Q: What does RPBE give for a 2D sheet of SnZrSe4 (+1% biaxial strain in its plane)?
A: The work function is 5.8 eV.

Task: estimate the mBJ result for hexagonal Si3As3N in P63/m (-1.5% biaxial strain in the (0001) plane).
Answer: calculated smallest direct gap 1.546 eV

Task: estimate the PBEsol result for zinc-blende CdTe in F-43m (remark: doubtful).
Answer: static dielectric constant 12
In the lab, CdTe (F-43m) shows a static permittivity of 10.36 (zincblende, 300 K).

Task: estimate the GFN1-xTB (tight binding) result for rhombohedral GeSi7 in R3m (+1% biaxial strain in the (0001) plane).
Answer: volume 23 Å³/atom

Q: What does GFN1-xTB (tight binding) give for cubic Ga4CdMgO8 in F-43m (+1% biaxial strain in the (001) plane)?
A: The energy relative to the unstrained cell is 0.569 meV/atom and the mean in-plane stress, positive in tension is 0.809 GPa.

Q: What does PBE+U give for orthorhombic Cr8Zn3MnO16 in C222?
A: The formation energy is -2.3 eV/atom.

Task: estimate the PBE+D3(BJ) result for trigonal Sn2ZrS3Se3 in P3m1.
Answer: density 5.143 g/cm³, mean distance to the nearest neighbour 2.626 Å, lattice constant a 3.731 Å, lattice constant c 17.73 Å and mean distance from the Zr site to its 6 nearest neighbours 2.631 Å

Task: estimate the AM05 result for orthorhombic PbBa in Cmcm.
Answer: calculated band gap 0.0 eV

Q: What does r2SCAN+D3(BJ)-ATM+SOC give for hexagonal ReMoS2Te2 in P-6m2?
A: The density of states within about 0.2 eV of the Fermi level is 0.299 states/eV per atom.

Q: What does PBE give for LiAg2 in Fd-3m (+2% biaxial strain in the (001) plane, other dimensions held)?
A: The density of states within about 0.2 eV of the Fermi level is 0.330 states/eV per atom, the energy relative to the unstrained cell is 5.084 meV/atom and the mean in-plane stress, positive in tension is 2.089 GPa.

Q: What does LDA give for Hf2WTaO8 in Cmmm (-1% biaxial strain in the (001) plane)?
A: The volume is 12 Å³/atom.

Q: What does PBEsol give for rhombohedral Al2YLaO6 in R32 (-1.2% biaxial strain in the (0001) plane)?
A: The lattice constant a is 5.246 Å, the lattice constant c is 12.93 Å, the density is 6.106 g/cm³, the mean distance to the nearest neighbour is 1.969 Å, the shortest distance from Al to its first shell of neighbours is 1.874 Å and the longest distance from Al to its first shell of neighbours is 1.894 Å.

Q: What does HSE06 give for a 2D sheet of HfS2 (on the lattice of HfSe2)?
A: The calculated smallest direct gap is 3.074 eV.

Q: What does rSCAN give for wolframite-type ScNbO4 in P2/c (-2% biaxial strain in the (001) plane)?
A: The volume is 12 Å³/atom.

Q: What does PBE give for cubic In2RuLi in Fm-3m?
A: The density is 8.084 g/cm³, the mean distance to the nearest neighbour is 2.824 Å, the lattice constant a is 6.522 Å and the mean distance from the In site to its 8 nearest neighbours is 2.824 Å.
Measurements on In2RuLi (Fm-3m) find a = 6.439 Å (diffraction).

Task: estimate the r2SCAN result for monoclinic Ni4SiGe3 in Pm (-2% biaxial strain in the (001) plane).
Answer: volume 13 Å³/atom

Task: estimate the revPBE result for tetragonal AlGaP2 in P-4m2 (+1% biaxial strain in the (001) plane, other dimensions held).
Answer: hole mass (harmonic mean over directions) 0.271 m_e

Q: What does r2SCAN give for hexagonal Sn6Mn6Y in P6/mmm (remark: doubtful: the average over energy may be far from the value at the Fermi level itself, and can even change the other way)?
A: The density of states within about 0.4 eV of the Fermi level is 0.556 states/eV per atom and the spin polarisation near the Fermi level is -15.99 %.

Task: estimate the PW91 result for orthorhombic SnGeN2 in Ima2 (+1.5% biaxial strain in the (001) plane, other dimensions held).
Answer: mean electron effective mass 0.29 m_e

Task: estimate the revPBE result for monoclinic MoWO6 in Pm (+3% biaxial strain in the (001) plane, other dimensions held) (remark: doubtful).
Answer: mean electron effective mass 1.25 m_e

Task: estimate the SevenNet-0 (machine-learned potential) result for monoclinic NiPd2PtSi4 in Pm.
Answer: shear modulus (Hill average) 31.80 GPa and Young's modulus (Hill average) 88.74 GPa

Q: What does PBEsol give for orthorhombic CrCoO4 in Pnma?
A: The net magnetic moment is 0.1 μB/atom.

Q: What does revPBE+D3(BJ) give for zinc-blende GeC in F-43m (-1% biaxial strain in the (001) plane)?
A: The volume is 12 Å³/atom.

Q: What does PBE give for monoclinic Pd3Rh3SbBi5 in Cm (+1.2% uniaxial strain along [010])?
A: The lattice constant a is 13.51 Å, the lattice constant b is 4.298 Å, the lattice constant c is 9.202 Å, the density is 11.20 g/cm³, the mean distance to the nearest neighbour is 2.774 Å and the shortest distance from Rh to its first shell of neighbours is 2.728 Å.